Calculations on InGaN2 (Cm) (-1.5% uniaxial strain along [100]) with DFT (PBE) yield a V/N of 13.7 Å^3/atom.
Calculations on RuIr2NbO8 (Cmm2) (+1% biaxial strain in the (001) plane) with DFT (PBEsol) yield a V/N of 11.0 Å^3/atom.
With PET-OMat-S (machine-learned potential), we obtain for shandite-type Ni3Sn2S2 (+1% biaxial strain in the (10-10) plane) a V/N of 16.8 Å^3/atom. Experimentally, unstrained Ni3Sn2S2 (R-3m) has a volume of 16.19 Å³/atom (diffraction).
With AM05, we obtain for PbSnO3 (P4mm) a V/N of 13.8 Å^3/atom. When PbSnO3 (Fd-3m) is measured, the volume is 15.39 Å³/atom (diffraction).